Calculated properties

With PBEsol, we obtain for Y3InO6 (space group Pc) a relative permittivity ε$_{r}$ (electronic contribution, averaged over directions) of 4.507 and a zero-frequency electronic refractive index (directional average) of 2.123. Calculations on a sheet of rhombohedral bismuth(III) iodide (3-layer stack) with PBE0@PBE yield a calculated E$_{g}$ of 3.8 eV. When BiI3 (6-layer polytype, R-3) is measured, the band gap is 2.8 eV (film, 1 layer, scanning tunnelling spectroscopy). With r²SCAN+rVV10, we obtain for a sheet of PbBr$_{2}$ (lead dibromide) (space group #156) (4-layer stack) (remark: doubtful) a valence band maximum below the vacuum level of 7.0 eV. With PBEsol, we obtain for the CsCl-type caesium bromide (110) surface (space group #221) (film 9.0 angstroms in thickness) an electron affinity (EA) of 1.3 eV. Calculations on the (010) facet of Cu$_{2}$SnS$_{3}$ (dicopper tin trisulfide) (space group #9) (film 17.2 angstroms in thickness) with HSE06 yield a valence band maximum below the vacuum level of 5.6 eV. As measured, Cu2SnS3 (Cc) has an ionisation energy of 5.18 eV (powder, photoemission yield spectroscopy). Calculations on the (10$\bar{1}$0) facet of SiC (carborundum) (space group #194) (film 12.4 angstroms in thickness) with r²SCAN+D3(BJ) yield a work function of 6.1 eV. Experimentally, SiC (alpha, P63mc) has a work function of 4.6 eV (300 K). Calculations on the (010) surface of Li2AgBr3 (space group C2/m) (18.0 Å film) with PBE yield a specific surface energy of 0.2 J/m². Calculations on neutral Ge on the Si site (site 4 of 5) in ordered Sn$_{0.0625}$Ge$_{0.0625}$Si$_{0.875}$ (space group #111) (32-site supercell, all Δμ = 0 relative to the elemental phases) with r²SCAN (remark: doubtful: it includes the strain energy of another functional's geometry) yield an E$_{form}$ of 0.0 eV. With LDA, we obtain for Sr substituting for Sc (site 1 of 2) in Sc2InAlN4 (space group P2/m) (under -0.5% of biaxial strain in the (001) plane (on the ordered crystal's own axes), 1 in 8) (remark: doubtful) a net spin magnetisation per cell of 0.342 μB and a largest atomic spin magnetic moment of 0.063 μB. With PBEsol, we obtain for a neutral Si vacancy in FeB-type HfSi (space group Pnma) (32-atom cell) an average outward displacement of the defect's nearest neighbors of -0.028 Å and a maximum host-atom displacement Δr$_{max}$ of 0.109 Å. With PBEsol, we obtain for the ordered Ga$_{0.5}$Al$_{0.5}$Sb (11$\bar{2}$0) surface (space group #156) (film 11.0 angstroms in thickness) a calculated smallest valence-to-conduction band gap at the same k-point of 1.002 eV. Calculations on InBN$_{2}$ (space group #8) with PBE yield an enthalpy of formation of 0.1 eV per atom. With SevenNet-l3i5 (machine-learned potential), we obtain for a Cl-on-O substitution (site 5 of 5) in ordered Ge$_{0.5}$Si$_{0.5}$O$_{2}$ (space group #5) (1 of 24 replaced) a substitution energy of 3.7 eV. Calculations on the (010) facet of Ni$_{5}$CuAl$_{6}$ intermetallic (space group #65) (film 18.3 angstroms in thickness) with r²SCAN+rVV10 yield a density of states within about 0.2 eV of the Fermi energy of 0.407 states/eV per atom. With r²SCANh, we obtain for a neutral vacancy on the O sublattice (3-fold site) in ordered Hf$_{0.75}$Ti$_{0.25}$O$_{2}$ (space group #121) (24 atoms/cell) a calculated max. energy gap near E$_{F}$ of 2.870 eV and a calculated energy gap between occupied and unoccupied states of 1.372 eV. Calculations on Si substituting for Al (site 1 of 2) in ScInAl2O6 (space group R3) (12.5% Si) with PBEsol yield a lattice parameter along the a axis of 5.112 Å, a lattice constant c of 13.13 Å, an average of the 6 shortest interatomic distances from the doping site of 1.817 Å and a change in cell volume per atom of -0.659 %. With AM05, we obtain for Ag substituting for Cd in Li2AuCd (space group Fm-3m) (1 in 8) a density of states within about 0.4 eV of the Fermi energy of 0.286 states/eV per atom. With rVV10, we obtain for a sheet of ordered SnSe$_{1.25}$S$_{0.75}$ (space group #8) (3-layer stack) (remark: doubtful) a valence band maximum below the vacuum level of 6.1 eV. Calculations on a sheet of WMoS$_{3}$Se (space group #6) (number of layers: 1) with vdW-DF-cx (remark: doubtful) yield an electron affinity (EA) of 4.1 eV. With GFN1-xTB (tight binding), we obtain for Si$_{9}$C$_{8}$As (space group #8) (near configuration) a pair interaction energy (negative = attractive) of -1.791 eV. Calculations on the (110) surface of AgSe (space group F-43m) (14.8 Å film) with PBE yield a density of states within about 0.2 eV of the Fermi energy of 0.962 states/eV per atom. Calculations on cesium rubidium lanthanum silicide (CsRbLa$_{2}$Si$_{8}$) (space group #5) with r²SCAN yield a density of states within about 0.4 eV of the Fermi energy of 0.228 states/eV per atom. Calculations on the (11$\bar{2}$0) facet of magnesium zinc selenide (MgZn$_{2}$Se$_{3}$) (space group #156) (film 8.1 angstroms in thickness) with LDA yield a calculated E$_{g}$ of 2.0 eV. With rev-vdW-DF2, we obtain for the WGeSi (110) surface (space group #107) (film 4.6 angstroms in thickness) a density of states within about 0.2 eV of the Fermi energy of 0.882 states/eV per atom. With RPBE+D3, we obtain for a neutral vacancy on the Sb sublattice (site 3 of 3) in ordered AlAs$_{0.5}$Sb$_{0.5}$ (space group #1) (24 atoms/cell) (remark: doubtful) a net spin magnetisation per cell of 0.352 μB and a largest atomic spin magnetic moment of 0.037 μB. Calculations on a neutral vacancy on the As sublattice in zincblende indium monoarsenide (32 atoms/cell) with PBE (remark: doubtful: the moment doesn't fit the electron count, so bands are partly filled on this k-mesh) yield a calculated max. energy gap near E$_{F}$ of 0.411 eV and a calculated energy gap between occupied and unoccupied states of 0.000 eV. Experiment gives undoped InAs (zinc blende, F-43m) a band gap of 0.36 eV. Calculations on the 2H delafossite copper(I) gallium oxide (11$\bar{2}$0) surface (film 7.6 angstroms in thickness) with HSE06 yield a valence band maximum below the vacuum level of 5.7 eV. Calculations on a (11-20) film of CdS (cadmium(II) sulfide) (around 8 angstroms thick, outermost sulfur swapped out for tellurium) with HSE03 yield a valence band maximum below the vacuum level of 6.1 eV. With PBE, we obtain for neutral Ga on the Al site (site 2 of 2) in ordered Ga$_{0.5}$Al$_{0.5}$As (space group #1) (36 atoms/cell) an average outward displacement of the defect's nearest neighbors of 0.013 Å and a maximum host-atom displacement Δr$_{max}$ of 0.014 Å. Calculations on the (010) facet of hafnium platinum silicide (HfPtSi) (space group #62) (film 7.8 angstroms in thickness) with PBE yield a specific surface energy of 2.3 J/m². With AM05, we obtain for an Ag-on-Pt substitution in Mo$_{6}$IrPt intermetallic (space group #200) (1 of 4 replaced) (remark: doubtful: the average over energy may be far from the value at the Fermi level itself, and can even change the other way) a density of states within about 0.4 eV of the Fermi energy of 1.071 states/eV per atom. With HSE06@PBE, we obtain for InGaO3 (space group R3c) a calculated max. energy gap near E$_{F}$ of 3.298 eV and a calculated energy gap between occupied and unoccupied states of 3.298 eV. Experimentally, InGaO3 (β-Ga2O3 type, C2/m) has a band gap of 3.3 eV (approximate).